Formula; Space group; Case; Theory; Remark; Result; experiment
In2TeS; #166; -; PET-OMAD-S (machine-learned potential); -; elastic stiffness c44 20.87 GPa; -
AuBr; #216; -; r2SCAN; -; average volume per atom 30 A^3/atom; AuBr (I41/amd): volume 27.85 Å³/atom (diffraction)
V3Mn3Pb2; #6; -; PBEsol; -; enthalpy of formation 0.2 eV/atom; -
TiSi; Cmmm; -; r2SCAN; -; enthalpy of formation -0.5 eV/atom; TiSi (orthorhombic, Pnma): formation enthalpy -39.2 kcal/mol
Ni6CSi2; #189; -; PET-OMat-S (machine-learned potential); -; "elastic stiffness c44 132.2 GPa; Hill-averaged Poisson ratio 0.331; polycrystalline longitudinal sound velocity 6.562 km s⁻¹; isotropic aggregate VS 3.301 km s⁻¹; Debye temperature ΘD from the average sound velocity 508.9 K"; -
hexagonal NiSe; -; -2% (0001) biaxial strain; PBEsol; -; "density of states within about 0.2 eV of the Fermi energy 0.603 states/eV per atom; strain energy per atom 8.290 meV/atom; mean in-plane normal stress in the tension-positive convention -4.419 GPa"; -
InAlMgO4; #160; -; PBEsol; -; Debye temperature ΘD from the average sound velocity 553.5 K; -
CoAl3; Pm-3m; -1.2% uniaxial strain along [111]; LDA; -; "density of states within about 0.2 eV of the Fermi energy 0.377 states/eV per atom; strain energy per atom 1.197 meV/atom; axial stress under uniaxial loading (tensile positive) -2.474 GPa"; -
Sc3YB2N6; #8; -; PBE; doubtful: it includes the strain energy of another functional's geometry; enthalpy of formation -1.3 eV/atom; -
Se; #166; pressurized to 1 GPa; r2SCAN; doubtful: it includes the strain energy of another functional's geometry; ΔH relative to P3221 180.2 meV/atom; -
ω-Hf; -; -; PBE; -; "isotropic aggregate VS 2.142 km s⁻¹; Debye temperature ΘD from the average sound velocity 252.2 K"; "Hf (hcp, P63/mmc): transverse speed of sound 2 km/s; Hf (hex, P63/mmc): Debye temperature 252 K"
InGaAlAs3; #156; uniaxial strain ∥ [11-20]: +1.5%; SevenNet-0 (machine-learned potential); without LO-TO splitting; highest optical phonon frequency at Γ 289 cm-1; -
Pb2SSe; #227; -; PET-MAD-S 1.6 (machine-learned potential); -; "G_Hill 24.59 GPa; Young's modulus (Voigt–Reuss–Hill average) 63.70 GPa; ω_max(Γ) of the simulation cell 186.9 cm-1; energy relative to the Pmm2 ordering -6.697 meV/atom; Hill-averaged Poisson ratio 0.295; polycrystalline longitudinal sound velocity 3.304 km s⁻¹"; -
Sn2GeSiO8; #65; ε_biax = +4.5% in the (001) plane, all other strains zero; rigid-ion Morse (force field); -; "strain energy per atom 66.20 meV/atom; mean in-plane normal stress in the tension-positive convention 19.94 GPa"; -
MgCdTe2; #115; uniaxial strain ∥ [001]: -1.2%; PBE0@PBE; -; computed electronic band gap 2.9 eV; -
TaNbN2; Pmm2; -; revPBE; -; density of states within about 0.2 eV of the Fermi energy 0.056 states/eV per atom; -